Compound & Space group & Case & Functional & Remark & Result & experimental value \\
\hline
Mg$_4$Zn$_3$O$_7$ & R-3m & - & MACE-MPA-0 (machine-learned potential) & - & polycrystalline shear modulus in the Voigt-Reuss-Hill approximation 84.03 GPa; E$_{VRH}$ 214.9 GPa; C$_{11}$ 295.6 GPa; C$_{12}$ 101.3 GPa; C$_{13}$ 88.57 GPa; C$_{33}$ 307.1 GPa & - \\
TaMoSSe$_3$ & P3m1 & nitrogen dopant on a sulfur site, 1 in every 4 substituted & DFT-PBE & doubtful: it includes the strain energy of another functional's geometry & energy of substitution 1.62 eV & - \\
IrPt2Al4 & Cm & - & DFT-PBE & - & average volume per atom 17.6 Å³ per atom & - \\
TiWNi$_2$ (110) & P4/mmm & 3.7 Å slab & DFT-PBEsol & - & avg. NN distance r$_{NN}$ 2.400 Å; film thickness t from the outermost nuclear positions 2.111 Å; minimum atomic pair distance r$_{min}$ 2.347 Å & - \\
tellurium-I & - & neutral oxygen interstitial defect, 27-atom supercell & PBE+D3 & - & computed energy of the lowest unoccupied state relative to the highest occupied state 0.025 eV & - \\
tin dioxide & - & atomically thin sheet & DFT-PBEsol & - & EA 5.66 eV & - \\
zircon-type BNbO$_4$ & - & tungsten dopant on a niobium site, 1 in every 6 substituted & DFT (LDA) & doubtful & highest spin moment of any atom 0.537 Bohr magnetons & - \\
Cu3AsSe4 & Fmm2 & - & MS2 & - & computed bandgap 0.00 eV & Cu3AsSe4 (I-42m): band gap 0.88 eV (298 K) \\
Na$_2$FeCoF$_6$ & C2/m & - & PW91 & - & highest spin moment of any atom 3.672 Bohr magnetons & - \\
ZrTi$_3$S$_8$ & Cm & - & DFT-PBEsol & - & average volume per atom 20.3 Å³ per atom & - \\
Si$_3$C (11-20) & R3m & 9.9 Å slab & WC & - & density of electronic states g(E) within roughly 0.2 eV on either side of the Fermi level 0.299 states/eV per atom & - \\
SiGe (100) & C2/m & 12.8 Å film with H-terminated surfaces & DFT-r2SCAN & doubtful: it includes the strain energy of another functional's geometry & surface formation energy with respect to the bulk and H$_2$ molecules 0.227 J m-2 & - \\
Ge$_2$SbAsTe$_5$ & P3m1 & - & rev-vdW-DF2 & - & unit-cell parameter a 4.208 Å; unit cell dimension c 16.90 Å & - \\
Nb$_2$Cr$_2$CN (010) & P2$_1$/m & 9.1 Å slab & DFT-PBEsol & doubtful: a missing or small moment may come from starting with too little spin, or none & workfunction 4.03 eV & - \\
Sc3In2N5 & C2/m & (100) surface, 18.4 Å film & DFT-r2SCAN & - & EA 5.16 eV & - \\
double perovskite LiSr$_2$ReO$_6$ (100) & I4/m & 11.0 Å slab & DFT-PBEsol & - & avg. NN distance r$_{NN}$ 1.960 Å; film thickness t from the outermost nuclear positions 11.08 Å; minimum atomic pair distance r$_{min}$ 1.748 Å & - \\
La4Ti5Te3O24 & P1 & - & DFT-PBE & - & computed widest band gap in the vicinity of the Fermi level 1.771 eV; computed energy of the lowest unoccupied state relative to the highest occupied state 1.771 eV & - \\
Ge$_5$Si$_3$ & P3m1 & bismuth dopant on a germanium site (site 4 of 5), 1 in every 45 substituted & DFT-r2SCAN & doubtful & energy of substitution 1.65 eV & - \\
δ-GaSe & P63mc & - & GLLB-SC & - & directionally averaged hole effective mass (harmonic mean) 0.269 m0 & GaSe (P63mc): hole mass 1.33 m_e (film, 2 layers, in the basal plane, room-temperature ARPES) \\
Pt$_3$S$_2$Se$_4$ & C2/m & neutral platinum on the sulfur site, 27-atom supercell & r2SCAN+rVV10 & - & mean radial shift ⟨Δr⟩ of the defect's first neighbours (negative if inward) -0.161 Å; maximum displacement of a host atom from its unrelaxed position 0.618 Å & - \\
Pb$_4$SnSe$_5$ & R-3m & - & PET-OMAD-S (machine-learned potential) & - & heat of formation -0.51 eV/atom & - \\
lithium hexafluoroplatinate(IV) & P4$_2$/mnm & (001) surface, 4.6 Å slab & HSE06@PBE & - & IP 8.32 eV & - \\
yttrium orthoaluminate (11-20) & R-3c & 8.0 Å slab & MACE-MPA-0 (machine-learned potential) & - & surface energy per unit area 1.17 J m-2 & - \\
Sb$_2$Se$_2$Te & R3m & - & HSE06@PBE & doubtful: the step to a band edge, which was taken from another method's bands, may not hold here & computed direct band gap 0.210 eV & - \\